MgO, (001) plane strained biaxially by -0.5%; vdW-DF-cx; calculated E_gap: 4.5 eV; vs experiment: unstrained MgO (Fm-3m): band gap = 7.8 eV (direct)
α-Sc; r²SCAN; mean atomic volume: 25 A^3/atom; vs experiment: volume = 24.97 Å³/atom (diffraction)
Ti2CN (space group #123), 1/1 superlattice; optB88-vdW; mean atomic volume: 10 A^3/atom
Pb2SnS2Se (space group #139), (001) plane strained biaxially by -0.75%; PBEsol; mean atomic volume: 25 A^3/atom
AlB2-type NbB2 (space group P6/mmm), -1% biaxial strain in the (11-20) plane; CHGNet 0.3.0 (machine-learned potential); mean atomic volume: 9 A^3/atom
PdAuSiSb (space group #156); PBEsol; formation energy per atom: -0.2 eV atom⁻¹
AlN, (0001) plane strained biaxially by -1%; PBE+D4; energy relative to the unstrained structure: 3.180 meV per atom; ⟨σ∥⟩ (tension positive): -4.831 GPa
ordered AlP0.5Sb0.5 (space group #115), +1.2% uniaxial strain parallel to [110]; PBEsol+D3(BJ); mean atomic volume: 24 A^3/atom